First-principles data

orthorhombic HfGeO4 (Pmn2_1), at 20 GPa by DFT (PBE) → volume 10.3 Å³/atom; vs experiment: HfGeO4 (I41/a) at ambient pressure: volume 10.34 Å³/atom (diffraction)
monoclinic CoNi2B3 (C2/m), at 6 GPa by r2SCAN meta-GGA → computed band gap 0.00 eV